Simulation summary

Crystal	Space group	Case	Functional	Remark	Highest phonon wavenumber at q = 0 (without LO–TO splitting) [cm-1]	observed
hexagonal CuKSe	P63/mmc	-	r2SCAN	without LO-TO splitting	188	-
rhombohedral ordered GaP0.75As0.25	R-3m	on the lattice of In4P3As	PBEsol	without LO-TO splitting	164	-
cubic RhW2	Fd-3m	-	HSE06	without LO-TO splitting	226	-
YLiSTe	R-3m	-	HSE06	without LO-TO splitting	322	-
monoclinic PbTl2HgBr4	C2/m	-0.75% biaxial strain in the (010) plane	r2SCAN	without LO-TO splitting	128	-
hexagonal ordered Hf2CSi0.5Sn0.5	P-6m2	-	PBEsol	without LO-TO splitting	597	-
hexagonal Sn3Ag2Ba	P6/mmm	-	MACE-MPA-0 (machine-learned potential)	without LO-TO splitting	119	-
tetragonal PdZrHfMg	P4mm	-	PET-OMat-S (machine-learned potential)	without LO-TO splitting	245	-
tetragonal ZnAg2SiS4	I-4	+1.6% uniaxial strain along [110]	PET-OMat-S (machine-learned potential)	without LO-TO splitting	471	-
monoclinic AuAgSr2O4	C2/m	-0.5% biaxial strain in the (100) plane	r2SCAN	without LO-TO splitting	553	-
trigonal Ir2BaO6	P-31m	-	MACE-MPA-0 (machine-learned potential)	without LO-TO splitting	570	-
ε-FeSi-type nickel monosilicide	-	+2.4% uniaxial strain along [001]	PBEsol	without LO-TO splitting	387	NiSi (Pnma): highest zone-centre phonon = 398 cm⁻¹ (film, Raman scattering at room temperature)